DFT results

Compound; Symmetry; Case; Theory; Remark; Result; expt.
MnPdF6; I4/m, tetragonal; -; r2SCAN+U; -; "maximum magnetic moment on an individual atom 2.75 μB; Js 0.51 T; lowest energy among non-FM spin configurations, referenced to FM 22 meV per magnetic atom"; -
NbBeB; P63/mmc; -; DFT (PBE); -; formation energy per atom -0.66 eV/atom; -
CaCo2As2; I4/mmm, tetragonal; -; r2SCAN meta-GGA; -; "shear modulus of elasticity 58 GPa; tensile modulus 144 GPa"; -
MnCrS2; Pmma; -; r2SCAN meta-GGA; -; V/N 16.8 Å^3/atom; -
Li2PdS2; C2/m, monoclinic; -; HSE06 hybrid DFT; -; theoretical bandgap energy 1.65 eV; -
W10Os2C7; R-3m, rhombohedral; -; r2SCAN meta-GGA; -; formation energy per atom -0.04 eV/atom; -
CaAl2O(BO3)2; R-3c, rhombohedral; -; evGW0 from r2SCAN; -; lowest direct quasiparticle bandgap at the evGW₀ level 8.72 eV; -
zircon-type CaCrO4; -; -; r2SCANh; -; "theoretical Eg^dir 3.48 eV; crystallographic density Dx 3.19 g/cm^3"; density 3.142 g/cm³ (chromatite, X-ray density from cell)
RhSiTe3; R-3; -; HSE06 hybrid DFT; -; theoretical Eg^dir 1.39 eV; -
Dy3ScS4; P4/mmm, tetragonal; -; r2SCAN meta-GGA; 4f moments left out; net magnetization 0.00 Bohr magnetons per atom; -
high-pressure rhombohedral KClO3; -; -; r2SCAN meta-GGA; -; "crystallographic density Dx 2.51 g/cm^3; formation energy with respect to competing phases 111 meV per atom; cohesive energy 2.93 eV/atom"; KClO3 (P21/m): density 2.3 g/cm³ (293 K, from specific gravity)
BaPbTc2O6; Pmc21; -; r2SCAN meta-GGA; -; "maximum magnetic moment on an individual atom 1.49 μB; Js 0.00 T; lowest energy among non-FM spin configurations, referenced to FM -381.4 meV per magnetic atom"; -
SmYN2; R-3m, rhombohedral; -; r2SCAN+rVV10; -; "crystallographic density Dx 7.23 g/cm^3; formation energy with respect to competing phases 9 meV per atom"; -
CsNiBr3; P6_3/mmc, hexagonal; -; DFT (PBE); -; "maximum magnetic moment on an individual atom 1.41 μB; Js 0.00 T; lowest energy among non-FM spin configurations, referenced to FM -5 meV per magnetic atom"; -
BaCuVSe4; I-4, tetragonal; -; r2SCAN+rVV10; -; V/N 24.9 Å^3/atom; -
LaCu3O4; Pm-3n; -; r2SCAN meta-GGA; -; formation energy per atom -1.58 eV/atom; -
Na5Pd3Pb4; P-62m, hexagonal; -; r2SCAN meta-GGA; -; "crystallographic density Dx 7.06 g/cm^3; formation energy with respect to competing phases -11 meV per atom; density of states at the Fermi energy 0.40 per eV per atom"; -
YCo2In; Pmma; no spin; r2SCAN meta-GGA; -; V/N 17.4 Å^3/atom; -
CrB2; P63/mmc; -; r2SCAN meta-GGA; -; V/N 8.1 Å^3/atom; CrB2 (P6/mmm): volume 7.82 Å³/atom (diffraction)
NiNb2N2; I4/mmm, tetragonal; -; r2SCAN meta-GGA; -; V/N 10.9 Å^3/atom; -
Sr2Mn3O8; C2/m, monoclinic; -; r2SCAN+U; -; "crystallographic density Dx 4.77 g/cm^3; formation energy with respect to competing phases 9 meV per atom"; -
RuP3; C2/c, monoclinic; -; HSE06 hybrid DFT; -; theoretical bandgap energy 1.40 eV; -
CsMnO2; I-4, tetragonal; -; r2SCAN+U; -; "crystallographic density Dx 4.83 g/cm^3; density of states at the Fermi energy 0.247 per eV per atom"; -
LiAg2F6; C2/c, monoclinic; -; r2SCAN meta-GGA; -; net magnetization 0.00 Bohr magnetons per atom; -